First-principles data

r²SCAN+rVV10 run on ScSbSe2S (space group Pm, no. 6) finished: enthalpy of formation = -1.17 eV atom⁻¹
DFT (PBEsol) run on LaYZn2In2 (space group P-3m1) (remark: without LO-TO splitting) finished: highest optical phonon frequency at Γ = 191 cm-1
TASK run on SrAl2Te4(100) (space group I422, no. 97), 8.2-Å-thick slab finished: valence band maximum below the vacuum level = 5.97 eV
DFT (PBEsol) run on Mn2FeSn (space group F-43m, no. 216), neutral Mn-on-Fe antisite (MnFe), periodic cell with 32 atoms (remark: doubtful) finished: mean outward relaxation of the nearest neighbours around the defect = 0.022 Å, displacement d_max of the most displaced host atom = 0.024 Å
r2SCAN meta-GGA run on chalcopyrite ZnSnP2, Cu substituting for Zn (CuZn), 1/8 substitution finished: lattice parameter a = 5.615 Å, c = 11.35 Å, mean distance between the dopant and its 4 nearest neighbours = 2.289 Å, change in average atomic volume = -0.970 %
Stillinger-Weber (force field) run on Zn3SSe2 (space group Cc), (010) surface, 11.8 Å film finished: surface energy = 1.04 J/m²
r2SCAN meta-GGA run on SrRuNiO6 (space group P312), (11-20) surface, 5.0 Å film finished: valence band maximum below the vacuum level = 6.43 eV
r2SCAN meta-GGA run on paratellurite (TeO2), P substituting for O (PO), with 3.12% phosphorus finished: calculated largest E_g near the Fermi energy = 1.441 eV, calculated HOMO-LUMO gap = 0.949 eV [lab value: undoped TeO2 (P43212): band gap = 3.69 eV (powder, 295 K, diffuse reflectance)]
DFT-LDA run on SnGe4C(010) (space group Cm, no. 8), 7.6-Å-thick slab finished: calculated energy band gap = 0.16 eV
SOGGA run on Pb2AuI7 (space group P-1, no. 2), neutral Pb vacancy (VPb), vs. pure elements, 30 atoms/cell (remark: doubtful: it includes the strain energy of another functional's geometry) finished: energy of formation = 2.82 eV
DFT-LDA run on Sr4Pt2Au (space group R-3m, no. 166) (remark: doubtful: it includes the strain energy of another functional's geometry) finished: enthalpy of formation = -0.65 eV atom⁻¹
DFT (PBEsol) run on Mg3RhCu2In3 (space group P-62m), (10-10) surface, 6.6 Å film finished: work function = 4.20 eV
r2SCAN meta-GGA run on rock-salt HfN (space group Fm-3m), Lu substituting for Hf, 1 in 27 (remark: doubtful: two programs disagree under PBEsol) finished: substitutional energy = -0.50 eV
HSE06 hybrid DFT run on BeCd2SeTe2 (space group Imm2), (010) surface, 4.3 Å film finished: calculated lowest direct band-gap energy E_dir = 2.428 eV
r²SCAN+SOC run on Mg3Sc4Hf(110) (space group P4/mmm, no. 123), 6.8-Å-thick slab finished: calculated energy band gap = 0.00 eV
r2SCAN meta-GGA run on Au2Ni3Sn2 (space group R-3m, no. 166), neutral Ni-on-Au antisite (NiAu), periodic cell with 28 atoms finished: mean outward relaxation of the nearest neighbours around the defect = -0.074 Å, displacement d_max of the most displaced host atom = 0.134 Å
DFT (PBEsol) run on Mn3CdGe2 (space group P6/mmm) finished: DOS within ~0.4 eV of E_F = 0.735 states/eV per atom, electron spin polarization in an energy window around E_F = -23.74 %, G_Hill = 63.17 GPa, modulus of elasticity (Hill average) = 159.7 GPa, single-crystal elastic constant C11 = 180.4 GPa, single-crystal elastic constant C12 = 47.60 GPa
r2SCAN meta-GGA run on BaScAgS2Se (space group Cmcm), Mg substituting for Ag, 1 in 6 (remark: doubtful) finished: substitutional energy = -1.42 eV
SG4 run on La2Pt3HfGe4 (space group P-4m2, no. 115) finished: DOS within ~0.4 eV of E_F = 0.389 states/eV per atom
DFT-LDA run on WMoIrAg (space group Pmma) (remark: doubtful: it includes the strain energy of another functional's geometry) finished: enthalpy of formation = 0.12 eV atom⁻¹
HSE12s run on Ti7VMo4Co4 (space group Amm2, no. 38), middle pair (remark: doubtful: it includes the strain energy of another functional's geometry) finished: defect–defect interaction energy (negative if attractive) = 0.108 eV
HSE12s run on Nb3TiC2Ge2 (space group P3m1), (11-20) surface, 6.3 Å film finished: work function = 4.03 eV
HISS+SOC run on Cs5CuBi2 (space group R-3m), (11-20) surface, 12.9 Å film finished: calculated energy band gap = 0.32 eV
DFT (PBEsol) run on In2Al2AsSb3(11-20) (space group P3m1, no. 156), 11.0-Å-thick slab finished: electron affinity = 3.97 eV